Calculated properties

rhombohedral Al$_4$CoRh$_2$Ir(11-20) (R-3m), 10.4 Å film / DFT (LDA) / density of states within about 0.2 eV of the Fermi level 0.519 states/eV per atom
tetragonal UAsS (P4/nmm) / DFT (LDA) / density of states within about 0.2 eV of the Fermi level 1.727 states/eV per atom / spin polarisation near the Fermi level 74.07 % / largest spin moment on one atom 1.792 μB; vs expt.: ordered moment 1.24 μB (for U, 4 K, neutron powder diffraction)
AlZr$_6$As$_2$, (10-10)-oriented slab, about 13 Å thick (on the ordered crystal's own axes), with Ti for the outermost Zr / DFT (r2SCAN) / density of states within about 0.2 eV of the Fermi level 0.544 states/eV per atom / spin polarisation near the Fermi level 1.16 % / largest spin moment on one atom 1.254 μB
Pd$_8$SbTe$_2$, (100)-oriented slab, about 7 Å thick (on the ordered crystal's own axes) / WC / density of states within about 0.2 eV of the Fermi level 0.397 states/eV per atom
monoclinic In$_3$Se$_2$S$_2$(001) (C2/m), 6.6 Å film / MS-B86bl / density of states within about 0.2 eV of the Fermi level 0.262 states/eV per atom
trigonal AgCo$_2$(10-10) (P-3m1), 4.5 Å film / DFT (r2SCAN) / density of states within about 0.2 eV of the Fermi level 0.675 states/eV per atom / spin polarisation near the Fermi level -61.82 % / largest spin moment on one atom 2.089 μB
BaMgAg2In (I-4m2) / DFT (r2SCAN) / density of states within about 0.2 eV of the Fermi level 0.552 states/eV per atom
tetragonal WTa$_2$ZrC$_4$(100) (I-4m2), 6.7 Å film / r2SCAN+SOC / density of states within about 0.2 eV of the Fermi level 0.321 states/eV per atom